Simulation summary

SiMe4 adsorbed on bare Ru(0001), non-dissociative adsorption, θ = 0.99 nm⁻²
functional: rev-vdW-DF2
shortest adsorbate–surface H–Ru distance: 2.01 Å

aqueous [Ga(HCO3)(OH)(H2O)4]⁺, octahedral, singlet, ligand bound by 1 O, protonated at O; ligand, in any protonation state: carbonate
functional: ωB97M-V/SMD//B3LYP-D4 with no outer waters
E_HOMO: -10.817 eV
LUMO energy (may be a diffuse state): 0.338 eV
solvation free energy (continuum model): -391.6 kJ mol⁻¹
dipole moment (origin at the center of mass): 12.70 D

deprotonation of [Y(OH)3(H2O)4] in water to give [Y(OH)4(H2O)2]⁻, H2O and H⁺
functional: r2SCAN-D4/SMD//B3LYP-D4 with 12 explicit outer waters
remark: the same calculation in ωB97M-V/SMD missed its lab check; the method's mean absolute error on like measurements is 2.6 log units
ionisation constant pKa at 25 °C: 10.2

splitting of a free PH(NH2) molecule into neutral P(NH2) and H fragments
functional: CCSD(T)//ωB97X-D3(BJ)
remark: not checked against measurements; a structure keeps a stray imaginary mode; a ground state's spin is unsure
bond dissociation energy at 0 K: 3.22 eV

ZnInGaO4 in R3m, Be on In's site
functional: HSE06
remark: a charge may not be stable; the host's gap may be too narrow; not checked against measurements
(2+/1+) charge transition level above the VBM: 0.80 eV
(2+/1+) charge transition level below the CBM: 2.24 eV

rearranged form of amorphous HfO2 with F, in-plane supercell area: 1.20 nm2
functional: HSE06//r2SCAN+rVV10
remark: one patch of a glass that a learned potential made
Ev of the slab's upper half relative to E_vac: -9.11 eV
conduction band edge of the slab's upper half on the absolute (vacuum) scale: -2.83 eV

the reaction BN(CH3)2* → N(CH3)2* + B* on W(110)
functional: r2SCAN+rVV10//rev-vdW-DF2
remark: not checked against measurements
surface reaction energy ΔE, each adsorbate in its own cell: 0.35 eV

TiCr2 in Fd-3m
functional: PBEsol
lattice parameter along the a axis: 6.7785 Å
expt.: a = 6.943 Å

Hf3Ir5B2 in P4/mbm, r2SCAN structure
functional: r2SCAN with spin–orbit coupling + Boltzmann transport with a constant mean free path
remark: the same calculation in r2SCAN missed its lab check; a component's sign depends on the scattering that is assumed; so anisotropic that a polycrystal's value can lie far from the mean; numerically unsure, as it hardly conducts in one direction
ordinary RH (B ∥ a, B → 0, 295 K): -0.623 ×10⁻¹⁰ m³/C
ordinary weak-field Hall coefficient at 295 K with the field along the c axis (negative for electron-like carriers): -183 ×10⁻¹⁰ m³/C
low-field ordinary Hall constant at 295 K, averaged over field directions (positive if hole-like): -61.4 ×10⁻¹⁰ m³/C

product complex for the gas-phase protonolysis reaction InF3 + HI → InF2I + HF, 2S+1 = 1
functional: PW6B95-D3(BJ)//ωB97X-D3(BJ)
remark: not checked against measurements
298 K enthalpy referenced to the isolated reactants: -151.6 kJ mol⁻¹

bare (100) surface of TiN, ordered monolayer of the thiol C18H38S (R-SH → RS* + ½ H2, R = octadecyl), grafting density 3.2 molecules/nm², 2 per simulation cell
functional: rev-vdW-DF2
no. of gauche bonds in tails: 0 per cell
mean number of adsorbate–substrate bonds: 2 per molecule
average S(molecule)–Ti(surface) bond distance: 2.63 Å

an adlayer of Me-amd on Si-terminated CoSi2(111), 1.12 nm² cell, Me-amd: N,N'-dimethylacetamidinate
functional: rev-vdW-DF2
work function Φ at 0.9 nm⁻²: 3.79 eV
average QTAIM (Bader) charge per adsorbate at 0.9 nm⁻²: -0.65 e
work function Φ at 1.8 nm⁻²: 2.98 eV
average QTAIM (Bader) charge per adsorbate at 1.8 nm⁻²: -0.70 e
work function Φ at 2.7 nm⁻²: 2.32 eV
average QTAIM (Bader) charge per adsorbate at 2.7 nm⁻²: -0.80 e

thermally driven ALD of RhAl by alternating exposure of the mixed aluminum/rhodium-terminated RhAl(110) surface to Rh(CH2CHCH2)(CO)2 and then Al(CH3CH(CH2)CH3)3, doses: 10 Pa for 2 s then 100 Pa for 10 s, with 5 s purges
functional: a mean-field microkinetic model on rev-vdW-DF2 (worse than guessing on published processes)
remark: this model missed its lab check; the model has no sink for the precursor's carbon, so any that stays limits growth; growth, with solid C favoured; the co-reactant alone keeps depositing its own metal
net Al deposition per ALD cycle at 200 °C: 1.3 atoms/nm²
net Rh deposition per ALD cycle at 200 °C: 1.3 atoms/nm²

N on O's site in amorphous In-Ga-Zn oxide (In:Ga:Zn = 5:1:3), at an O site originally bonded to Ga at 1.88 Å, In at 2.16 Å, In at 2.18 Å, In at 2.23 Å
functional: r²SCAN
remark: a learned potential made the glass; not checked against measurements, and a related check on crystals missed; one site in one model
(1+/1-) charge transition level above the VBM: 0.64 eV

slab model of the monoclinic Hf0.5Zr0.5O2 (010) surface (P21/c, free-standing, 6 cation layers), 1 additional O incorporated as peroxide at each surface, cell area 27 Å², Hf and Zr on alternating atomic planes
functional: r2SCAN+rVV10
remark: not checked against measurements
mean cation–O bond length for 2-coordinate O at the surface: 1.98 Å
average Bader charge of surface O_2c: -1.21 e
mean cation–O bond length for 4-coordinate O at the surface: 2.21 Å
average Bader charge of surface O_4c: -1.36 e
mean bond length of peroxide O bound to 2 cations (at the surface): 2.17 Å
mean Bader charge of peroxide O bound to 2 cations (at the surface): -0.66 e

polar dissociation of an isolated CH2FCF3 molecule to CH2FCF2⁺ and F⁻ by electron impact, parent molecule: 1,1,1,2-tetrafluoroethane
functional: ωB97M-V//ωB97X-D3(BJ)
remark: not checked against measurements
0 K thermochemical limit for the reaction: 10.25 eV